Simulation summary

- Ba3NbCr2O9 (P-3m1): DFT-r2SCAN lattice constant a 5.635 Å, lattice constant c 6.917 Å
- Sr2FeNbO6 (P21/c), (010) surface, 11.1 Å film: DFT-PBEsol (remark: not the ground state) largest spin moment on one atom 3.772 μB
- Co2NiTa, (100) film, about 9 Å thick, with copper in place of the outermost cobalt: HISS density of states within about 0.2 eV of the Fermi level 0.369 states/eV per atom, spin polarisation near the Fermi level -8.28 %, largest spin moment on one atom 1.849 μB
- CoNi2Ga3 (P4/mmm), Pt substituting for Co, 1 in 4: PBEsol+DMFT largest lasting moment of a d shell in the paramagnet 0.464 μB, largest instantaneous moment of a d shell 1.423 μB
- Ag2BaY(110) (P4/mmm), 5.3 Å slab: PET-OMAD-S (machine-learned potential) surface energy 0.55 J/m2
- zircon-type LuO4V (I41/amd), lutetium-site indium (In_{Lu}), 1 out of 6: MGGAC computed widest gap near the Fermi level 3.575 eV, computed gap between filled and empty levels 3.575 eV; vs expt.: undoped LuO4V (I41/amd): band gap = 3.79 eV (normal-incidence reflectance maximum)
- C3Mo2Zr2 (R3m), neutral zirconium self-interstitial (Zr_{i}), 28 atoms per supercell, pure elements as reference: r2SCAN+D3(BJ)-ATM formation energy 4.04 eV
- Cd4MgSe5(010) (Cm), 8.6 Å slab: DFT-PBEsol ionization energy 5.84 eV
- Cu4Hg2S3Si2Te5 (P1): DFT-HSE06 volume 25.2 Å³/atom
- wolframite InO4Ta, oxygen-site phosphorus (PO) (next to 1 In and 2 Ta), with 12.5% phosphorus: DFT-r2SCAN computed widest gap near the Fermi level 0.756 eV, computed gap between filled and empty levels 0.000 eV
- ClNU (P4/nmm): DFT-r2SCAN largest spin moment on one atom 1.978 μB
- CuY3Zn2 (P4/mmm): AM05 density of states within about 0.4 eV of the Fermi level 0.889 states/eV per atom
- CrMo2CN2 (P-6m2), (11-20) surface, 7.0 Å film: DFT-r2SCAN mean distance to the nearest neighbour 2.021 Å, distance between the film's outermost nuclei 5.564 Å, shortest distance between two atoms 1.874 Å
- AuCl2K (P63/mmc): MS1 (remark: doubtful: it includes the strain energy of another functional's geometry) formation energy -1.13 eV/atom
- PdTa (P4/nmm), tantalum-site tungsten (WTa), 1 out of 16: DFT (LDA) (remark: doubtful: it includes the strain energy of another functional's geometry) substitution energy 1.12 eV
- CrRh3 (P63/mmc): DFT-PBEsol density of states within about 0.2 eV of the Fermi level 0.998 states/eV per atom, spin polarisation near the Fermi level 23.63 %, largest spin moment on one atom 0.652 μB
- As4Ir4Se3Te (R3): HLE16 mean electronic relative permittivity 19.95, onset of strong absorption (10 per μm) 1.563 eV, reflectance at 589 nm 54.23 %, refractive index at 589 nm 5.506, extinction coefficient at 589 nm 2.406, refractive index at 193 nm 1.625
- C3Hf2Mo2 (C2/m): DFT-HSE06 (remark: doubtful: it includes the strain energy of another functional's geometry) formation energy -0.64 eV/atom
- Au5Ba2Pt5 (Pmmm), barium-site strontium (SrBa) (next to 6 Au and 12 Pt), 1 out of 4: DFT-r2SCAN density of states within about 0.4 eV of the Fermi level 0.434 states/eV per atom
- AlIrLiTa(110) (F-43m), 19.4 Å slab: DFT-PBEsol work function 3.82 eV
- Hf2N3V (P-3m1), vanadium-site titanium (Ti_{V}), 1 out of 4: optB88-vdW (remark: doubtful: it includes the strain energy of another functional's geometry) substitution energy -1.63 eV
- Pt2ScY (Fm-3m): DFT (LDA) computed band gap 0.00 eV
- Mo2SSe2Te (Pm): r2SCAN-L density of states within about 0.4 eV of the Fermi level 0.312 states/eV per atom
- Bi2In3Sr2(100) (C2/m), 11.2 Å slab: DFT (LDA) work function 3.63 eV